Calculations on B8 Ti3 W4 [No. 44] with r2SCAN yield a volume of 9.9 Å³/atom.

With r²SCAN+rVV10, we obtain for AcMgAgBiAs [P3m1] a volume of 28.0 Å³/atom.

When Ni5 Sc1 (P6/mmm) is measured, the volume is 12.34 Å³/atom (diffraction). With r2SCAN, we obtain for Ni5 Sc1 [No. 186] a volume of 12.1 Å³/atom.

Calculations on Hf2 Ni1 O6 Sr1 [No. 6] with r²SCAN+U yield a volume of 13.0 Å³/atom.

With r²SCAN+rVV10, we obtain for O1 Se1 Zr1 [No. 129] a volume of 14.9 Å³/atom.

With r²SCAN+rVV10, we obtain for Ni1 Te5 Zn3 [No. 143] (spin-unpolarized) a volume of 26.6 Å³/atom.

With r2SCAN, we obtain for Cs2 H6 K1 Mn1 [No. 139] a volume of 18.3 Å³/atom.

With rev-vdW-DF2, we obtain for Ba1 Cs2 Se5 Ti1 [No. 19] a volume of 31.6 Å³/atom.

Calculations on Fe2 O9 P2 [No. 15] with r²SCAN+U yield a volume of 15.2 Å³/atom.

With r²SCAN+rVV10, we obtain for Bi2 Cu2 O5 [No. 27] a volume of 13.4 Å³/atom.

Calculations on Ba1 Bi1 Si1 [No. 12] with r2SCAN yield a volume of 34.1 Å³/atom.

Calculations on MnCr2VTe6 [R-3] with SCAN yield a volume of 25.6 Å³/atom.

Calculations on Nb1 O5 Sc2 [No. 12] with r2SCAN yield a volume of 12.4 Å³/atom.

Calculations on Mg1 N4 Sn5 [No. 166] with r²SCAN+rVV10 yield a volume of 17.5 Å³/atom.

With r²SCAN+rVV10, we obtain for S2 Te1 [No. 3] a volume of 27.9 Å³/atom.

Calculations on B2 Cu3 Si3 [No. 1] (spin-unpolarized) with r2SCAN yield a volume of 12.8 Å³/atom.

With r²SCAN+U, we obtain for Al1 La1 Mn1 O4 [No. 62] a volume of 14.1 Å³/atom.

With r2SCAN, we obtain for Ca1 O5 Ru2 [No. 63] a volume of 11.7 Å³/atom.

With PBEsol, we obtain for N1 Ni1 Sr1 [No. 62] a volume of 17.3 Å³/atom.

Calculations on Ni1 O6 Sc3 [No. 1] with r²SCAN+U yield a volume of 11.3 Å³/atom.

Measurements on VO (Fm-3m) find a volume of 8.74 Å³/atom (diffraction). With r²SCAN+U, we obtain for VO [P2/c] a volume of 10.0 Å³/atom.

Calculations on GeV2Se5 [R-3m] with r²SCAN+rVV10 yield a volume of 21.7 Å³/atom.

With HSE06, we obtain for Ag1 N2 P1 [No. 122] a volume of 11.0 Å³/atom.

With r²SCAN+U, we obtain for CuTiO2 [Pmm2] a volume of 11.8 Å³/atom.

In the lab, YCu5 (P6/mmm) shows a volume of 14.81 Å³/atom (diffraction). Calculations on CaCu5-type YCu5 [P6/mmm] with r2SCAN yield a volume of 14.5 Å³/atom.

Calculations on S3 Si1 [No. 14] with r²SCAN+rVV10 yield a volume of 23.8 Å³/atom.

With r²SCAN+rVV10, we obtain for In2 Sn1 Te1 [No. 122] a volume of 36.0 Å³/atom.

With r²SCAN+rVV10, we obtain for Ga1 O2 Sn1 [No. 194] a volume of 12.8 Å³/atom.

Calculations on ScZn2Ga [P3] (no spin) with r2SCAN yield a volume of 16.9 Å³/atom.

With r²SCAN+U, we obtain for Cu1 Ni4 O5 [No. 12] a volume of 9.2 Å³/atom.

With r²SCAN+rVV10, we obtain for Cu1 P1 [No. 139] (spin-unpolarized) a volume of 16.9 Å³/atom.

With r²SCAN+rVV10, we obtain for Se2 Sn1 Zn1 [No. 62] a volume of 25.2 Å³/atom.